Crystal & Symmetry & System & experimental value & Theory & Remark & Result \\
\hline
CoF$_2$ & P4$_2$/mnm, #136 & - & formation enthalpy = -692 kJ/mol (single crystal, 298 K) & r2SCAN & - & ΔH$_f$ -2.2 eV per atom \\
LaPO4 & P21/c & - & volume = 12.74 Å³/atom (diffraction) & vdW-DF-cx & - & volume per atom 13 Å^3/atom \\
GeLi$_2$PbS$_4$ & I-42m, #121 & - & - & vdW-DF-cx & - & volume per atom 21 Å^3/atom \\
ZnBr2 & I41/acd & - & formation enthalpy = -330 kJ/mol (tetragonal) & OFR2 & - & ΔH$_f$ -0.9 eV per atom \\
NbS2Cl2 & C2/m & - & a = 6.278, b = 11.091, c = 6.693 Å (crystal structure determination, on the paper's own axes) & revPBE+D3 & - & cell parameter a 6.166 angstrom; b 11.055 angstrom; cell parameter along the c axis 6.454 angstrom; angle between the a and c axes 111.07 degrees \\
C15 Al$_2$Ce & - & - & - & r2SCAN & - & total magnetic moment per atom 0.4 μB per atom \\
Br$_3$Cr & R-3, #148 & - & highest zone-centre phonon = 278 cm⁻¹ (rhombohedral BiI3 type, single crystal, Raman spectroscopy) & r2SCAN0 & without LO-TO splitting & highest phonon wavenumber at q = 0 (without LO–TO splitting) 317 cm^-1 \\
orthorhombic perovskite O$_3$SrZr & Pnma, #62 & - & formation enthalpy = -1767.3 kJ/mol, or -3.6634 eV/atom (298 K) & HSEsol & - & ΔH$_f$ -3.5 eV per atom \\
zinc blende InP & F-43m, #216 & - & volume = 25.03 Å³/atom (diffraction) & PBE+D3 & - & volume per atom 26 Å^3/atom \\
BaMn$_2$Sb$_2$ & I4/mmm, #139 & - & - & optB86b-vdW & - & volume per atom 26 Å^3/atom \\
cubic CoSe2 & Pa-3 & - & volume = 16.76 Å³/atom (diffraction) & PBE0 & - & volume per atom 18 Å^3/atom \\
wulfenite (PbMoO4) & I41/a & - & - & HSEsol & - & calculated band gap 3.7 eV \\
AlCu$_2$Mn Heusler alloy & Fm-3m, #225 & - & volume = 13.17 Å³/atom (diffraction) & PBE & - & volume per atom 13 Å^3/atom \\
orthorhombic BiO$_4$Ta & - & based on the r2SCAN crystal structure & BiO4Ta (P-1): band gap = 2.77 eV (powder, UV-visible diffuse reflectance) & r2SCANh & - & calculated minimum vertical gap between the valence and conduction bands 4.34 eV \\
MnI2 & P-3m1 & - & - & vdW-DF-cx & - & volume per atom 32 Å^3/atom \\
CdI2-type GeI$_2$ & - & - & a = 4.249 Å (CdI2 type) & r2SCAN & - & cell parameter a 4.267 angstrom; cell parameter along the c axis 7.169 angstrom \\